Computed values

Crystal; Space group; System; lab value; Theory; Remark; Result
FeB-type ThSi; -; -; volume 24.08 Å³/atom (diffraction); MACE-MPA-0 (machine-learned potential); -; volume 23.9 Å³ per atom
6H-SiC; -; started as P63mc; density 3.2 g/cm³ (α (6H)), a = 3.073, c = 15.118 Å (6H); r²SCAN; -; "density 3.224 g/cm³; mean distance to the nearest neighbour 1.885 Å; lattice constant a 3.078 Å; lattice constant c 15.10 Å; shortest distance from Si to another atom 1.884 Å"
MgAl2SiO6; P-3m1; -3% biaxial strain in the (0001) plane; -; PBE+D3(BJ); -; mean electron mass 0.49 electron masses
CsYO2; P6_3/mmc; -; -; PBEsol; -; volume 18.0 Å³ per atom
B2NSb; P-6m2; -; -; PET-MAD-S 1.6 (machine-learned potential); doubtful: it includes the strain energy of another functional's geometry; energy of formation 1.63 eV per atom
HfTiV2Si4; Pm; +3% shear strain between [100] and [010]; -; PBEsol; -; "density of states within about 0.2 eV of the Fermi level 0.639 states/eV per atom; energy relative to the unstrained cell 4.367 meV/atom; shear stress 3.271 GPa"
In2Al4PAs5; P3m1; -; -; PBEsol; -; volume 19.3 Å³ per atom
TaS2; R-3m; -; -; optB88-vdW; -; "density of states within about 0.2 eV of the Fermi level 0.495 states/eV per atom; mean Fermi velocity 5.229 10⁵ m/s"
InBi; F-43m; -1.6% biaxial strain in the (110) plane; -; r²SCAN; doubtful; density of states within about 0.2 eV of the Fermi level 0.061 states/eV per atom
SnZnO2; P4mm; at 1 GPa; -; SevenNet-l3i5+D3(BJ) (machine-learned potential); -; volume 15.7 Å³ per atom
GeBiSbTe4; -; sheet; -; HSE06; -; calculated smallest direct gap 0.960 eV
NbW2MoSe8; Pmm2; +1% uniaxial strain along [001]; -; PBE; doubtful: the average over energy may be far from the value at the Fermi level itself, and can even change the other way; density of states within about 0.4 eV of the Fermi level 0.267 states/eV per atom
In2Ga2SbAs3; Pm; -; -; PBEsol; doubtful; "shear modulus (Hill average) 29.36 GPa; Young's modulus (Hill average) 75.13 GPa; Poisson's ratio (Hill average) 0.280; Vickers hardness (empirical estimate) 4.433 GPa; longitudinal speed of sound in a polycrystal 4.160 km/s; transverse speed of sound in a polycrystal 2.301 km/s"
Pb2AlNbO6; P4/mmm; +1% biaxial strain in the (001) plane; -; PBE; -; calculated band gap 0.87 eV
Pt2GaSb; Pmn21; -; -; TPSS; -; density of states within about 0.2 eV of the Fermi level 0.254 states/eV per atom
AgAl; Pmmn; +1.2% biaxial strain in the (010) plane; -; PBE; without LO-TO splitting; top optical phonon 271 cm⁻¹
TaNbO5; Cm; +6.75% shear strain between [100] and [010]; -; PBE0@PBE; -; calculated smallest direct gap 5.522 eV
Ba2LaNbO6; C2/m; -; -; r²SCAN; -; mean electron mass 0.81 electron masses
Sc4HfZrO10; Amm2; -; -; PBEsol; -; "lattice constant a 10.46 Å; lattice constant b 3.921 Å; lattice constant c 10.40 Å; density 4.748 g/cm³; mean distance to the nearest neighbour 2.036 Å; shortest distance from Sc to its first shell of neighbours 2.012 Å"
Co2AgAl; P-6m2; -; -; MACE-MPA-0 (machine-learned potential); -; "shear modulus (Hill average) 50.90 GPa; Young's modulus (Hill average) 136.0 GPa; elastic constant C11 225.7 GPa; elastic constant C12 125.1 GPa; elastic constant C13 78.40 GPa; elastic constant C33 230.6 GPa"
ordered MgS0.5Se0.5; R3m; -; -; PBEsol; -; volume 24.3 Å³ per atom
Ba4TeSe3; Pm-3m; -; -; LDA; -; "elastic constant C44 14.70 GPa; Poisson's ratio (Hill average) 0.265; longitudinal speed of sound in a polycrystal 3.746 km/s; transverse speed of sound in a polycrystal 2.119 km/s; elastic Debye temperature 212.2 K"
YTaO4; P-4m2; -; YTaO4 (P2/c): volume 12.21 Å³/atom (diffraction); MACE-MPA-0 (machine-learned potential); -; volume 11.7 Å³ per atom
FeLiOS; P4/nmm; -; -; PBEsol; not the ground state; "density 3.682 g/cm³; mean distance to the nearest neighbour 2.174 Å; lattice constant a 3.525 Å; lattice constant c 8.046 Å; mean distance from the Fe site to its 4 nearest neighbours 1.995 Å"
SnC; P6_3mc; -; -; PET-OMat-S (machine-learned potential); -; volume 16.4 Å³ per atom
ordered Si0.5Sn0.5; P6_3mc; -; -; revPBE; doubtful: the gap is so narrow that the bands may be crossed or inverted; calculated band gap 0.13 eV
cubic SrTiO3; -; -4.5% biaxial strain in the (111) plane; unstrained SrTiO3 (Pm-3m): volume 11.85 Å³/atom (diffraction); PBE; -; volume 11.6 Å³ per atom
Na2CuP; Cmcm; +2.4% uniaxial strain along [100]; -; PBEsol; -; "hole mass (harmonic mean over directions) 0.577 m_e; energy relative to the unstrained cell 2.359 meV/atom; uniaxial stress, positive in tension 1.662 GPa"
BiSbSeTe2; Cm; -; -; PBE+D3(BJ); -; energy relative to the C2/m order with 56% unlike pairs 1.240 meV/atom
WCrGa8; C2/m; -; -; PET-OMat-S (machine-learned potential); -; "shear modulus (Hill average) 36.80 GPa; Young's modulus (Hill average) 98.80 GPa"
GeSnO2; P4mm; -; -; PBE0@PBE; -; calculated band gap 1.96 eV
GaPSe4; I-4; -2.4% biaxial strain in the (001) plane; -; RPBE; -; volume 29.7 Å³ per atom